Simulation summary

crystal & symmetry & case & experiment & functional & remark & ionization potential (IP) [eV] \\
\hline
ordered In$_{0.2}$Al$_{0.8}$Sb & Imm2 & (100) face, 6.7-Å-thick slab & - & DFT (PBE) & - & 4.88 \\
rock salt yttrium(III) nitride & - & (001) face, 14.6-Å-thick slab & - & BLYP & - & 2.62 \\
SnPb$_3$Se$_4$ & - & nanosheet & - & DFT (PBEsol) & doubtful & 4.36 \\
ordered Hf$_{0.5}$Ti$_{0.5}$O$_2$ & C2/m & (100) face, 18.3-Å-thick slab & - & PBE+U & - & 5.36 \\
Zr$_2$SnPtS$_8$ & C2/m & nanosheet, 2-layer slab & - & DFT-LDA & - & 6.62 \\
GaAlO$_3$ & R$\bar{3}$ & (0001) face, 17.7-Å-thick slab & - & DFT (PBEsol) & - & 6.66 \\
3R-moly disulfide & - & nanosheet, 3-layer slab & MoS2 (2H monolayer, P63/mmc): ionisation energy 6.02 eV (monolayer, UPS) & DFT-LDA & doubtful & 5.26 \\
Si$_2$CGe & P6$_3$mc & (11$\bar{2}$0) face, 8.6-Å-thick slab & - & optB88-vdW & - & 4.46 \\
AgP$_2$BiSe$_6$ & R$\bar{3}$ & nanosheet, 1L & - & r2SCAN+D3(BJ) & doubtful & 5.84 \\
SrPSe$_3$ & - & nanosheet & - & PBE+D3 & - & 6.08 \\
In$_3$P$_2$As & P3m1 & (11$\bar{2}$0) face, 4.3-Å-thick slab & - & DFT (PBE) & - & 5.31 \\
sodium hexafluoroarsenate(V) (NaAsF$_6$) & - & (001) thin film, roughly 8 angstroms thick, using the ordered phase's crystallographic axes, outermost fluorine atoms replaced by hydrogen & - & HSE06 hybrid DFT & - & 9.53 \\
ordered Cd$_{0.5}$Zn$_{0.5}$O & P3m1 & (11$\bar{2}$0) face, 10.1-Å-thick slab & - & DFT (PBE) & - & 5.71 \\
HfSnO4 & Cmmm & (010) surface, 6.8 Å film & - & DFT (PBEsol) & - & 7.59 \\
ordered PbS$_{0.5}$Te$_{0.5}$ & R$\bar{3}$m & (11$\bar{2}$0) face, 8.7-Å-thick slab & - & r2SCAN meta-GGA & - & 4.84 \\
Y$_2$CoAgSb$_2$ & R3m & (11$\bar{2}$0) face, 9.1-Å-thick slab & - & WC & - & 3.35 \\
ZnBi$_2$Te$_4$ & R$\bar{3}$m & nanosheet, 1L & - & rev-vdW-DF2 & - & 5.21 \\
GaAlP2 & P3m1 & (11-20) surface, 11.5 Å film & - & revPBE & - & 5.51 \\
gallium monophosphide (GaP) & - & (110) thin film, thickness ~12 Å, As replacing the outermost P atoms & - & DFT (PBEsol) & - & 5.10 \\
BSb & - & Ge substituting for B in a sheet, 1 in 16 & - & HSEsol & doubtful: the step to a band edge, which was taken from another method's bands, may not hold here & 5.19 \\
ordered In$_{0.5}$Ga$_{0.5}$Te & R$\bar{3}$m & (11$\bar{2}$0) face, 8.6-Å-thick slab & - & DFT (PBE) & - & 4.99 \\
ordered PbS$_{0.5}$Se$_{0.5}$ & R$\bar{3}$m & (11$\bar{2}$0) face, 8.6-Å-thick slab & - & DFT (PBE) & - & 4.69 \\
Ga4PAs2Sb & Cm & (010) surface, 4.1 Å film & - & DFT (PBE) & - & 5.19 \\
aluminum monophosphide (AlP) & - & (110) thin film, thickness ~10 Å, As replacing the outermost P atoms & - & DFT (PBEsol) & - & 5.49 \\